rhombohedral Sr2Ir3O8 (R-3m, rhombohedral)
functional: r2SCAN
atomic volume: 14.1 A^3/atom

monoclinic Zn2Co3O8 (C2/m, monoclinic)
functional: r2SCAN
atomic volume: 9.7 A^3/atom

orthorhombic BaIrZn3 (Imma, orthorhombic)
functional: r2SCAN+rVV10
atomic volume: 22.1 A^3/atom

rock-salt ThN
functional: PBEsol
atomic volume: 16.8 A^3/atom
measured: volume = 17.07 Å³/atom (diffraction)

hexagonal GdMgPt (P-62m, hexagonal)
functional: r2SCAN
atomic volume: 21.6 A^3/atom
measured: volume = 21.44 Å³/atom (diffraction)

cubic WMo3 (Fm-3m, cubic)
functional: LDA
atomic volume: 15.2 A^3/atom

orthorhombic PrTeI (Pmmn, orthorhombic)
functional: HSE06+D3
atomic volume: 39.3 A^3/atom

Li2CdSiS4 (Pmn21)
functional: r2SCAN
atomic volume: 20.7 A^3/atom

trigonal Ag18RuN6Se5O18 (P3, trigonal)
functional: r2SCAN
atomic volume: 14.9 A^3/atom

tetragonal Ba3Ir2Ga (P4/mmm, tetragonal)
functional: r2SCAN
atomic volume: 34.4 A^3/atom

Ta2S (Pbcm)
functional: r2SCAN
atomic volume: 17.6 A^3/atom
measured: volume = 17.35 Å³/atom (diffraction)

monoclinic Ga2Se3 (P21/m, monoclinic)
functional: r2SCAN+D4
atomic volume: 26.9 A^3/atom
measured: Ga2Se3 (Cc): volume = 24.56 Å³/atom (diffraction)

monoclinic YAl7N8 (Cm, monoclinic)
functional: HSE06
atomic volume: 11.2 A^3/atom

C (Fd-3m)
functional: r2SCAN
atomic volume: 5.6 A^3/atom
measured: volume = 5.67 Å³/atom (diffraction)

tetragonal AgInSnSe4 (I-4, tetragonal)
functional: r2SCAN+rVV10
atomic volume: 27.9 A^3/atom

tetragonal Li2MgF4 (P4122, tetragonal)
functional: r2SCAN
atomic volume: 10.0 A^3/atom

rhombohedral CdInPS (R3m, rhombohedral)
functional: r2SCAN
atomic volume: 25.6 A^3/atom

rhombohedral CuNi7S16 (R-3, rhombohedral)
functional: r2SCAN
atomic volume: 15.4 A^3/atom

YCl (R-3m)
functional: r2SCAN+rVV10
atomic volume: 27.7 A^3/atom

TlBi3O4Cl2 (Amm2)
functional: r2SCAN+rVV10
atomic volume: 19.5 A^3/atom

trigonal Ag8Al7RhO16 (P-3m1, trigonal)
functional: r2SCANh
atomic volume: 11.1 A^3/atom

Cu16Ga15AlTe16S16 (P1)
functional: r2SCANh
atomic volume: 22.6 A^3/atom

monoclinic La12VSb3O28 (C2/m, monoclinic), spin-restricted
functional: r2SCANh
atomic volume: 14.7 A^3/atom

orthorhombic Y3RhGa3 (Cmcm, orthorhombic)
functional: r2SCAN
atomic volume: 21.4 A^3/atom

trigonal Tm2O2S (P-3m1, trigonal)
functional: r2SCAN
atomic volume: 15.5 A^3/atom
measured: volume = 15.90 Å³/atom (diffraction)

trigonal PbCd2Cl6 (P-31m, trigonal)
functional: r2SCAN
atomic volume: 27.5 A^3/atom

monoclinic CrNi5 (C2/m, monoclinic)
functional: r2SCAN+rVV10
atomic volume: 10.7 A^3/atom

GaAlAsP (R3m)
functional: r2SCAN+rVV10
atomic volume: 21.4 A^3/atom

tetragonal Hf7Sn8TaF48 (I4/mmm, tetragonal)
functional: r2SCAN0
atomic volume: 21.0 A^3/atom

monoclinic As2Te2S (P21/c, monoclinic)
functional: r2SCANh
atomic volume: 30.6 A^3/atom

monoclinic SrCa4O5 (C2/m, monoclinic)
functional: r2SCAN+rVV10
atomic volume: 14.3 A^3/atom

tetragonal Rb2UO4 (I4/mmm, tetragonal)
functional: r2SCAN+rVV10
atomic volume: 18.6 A^3/atom